Computed values

Within optB88-vdW, Bi2Ba2O2S3 (C2/m, monoclinic) is found to have a calculated band gap of 1.67 eV.
scheelite-type ZrGeO4 (P = 5 GPa) was studied in PET-OMAD-S (machine-learned potential) (remark: without LO-TO splitting), where its highest zone-center phonon equals 782 cm⁻¹. Experiment gives ZrGeO4 (I41/a) at ambient pressure a highest zone-centre phonon of 802 cm⁻¹ (powder, Raman spectroscopy).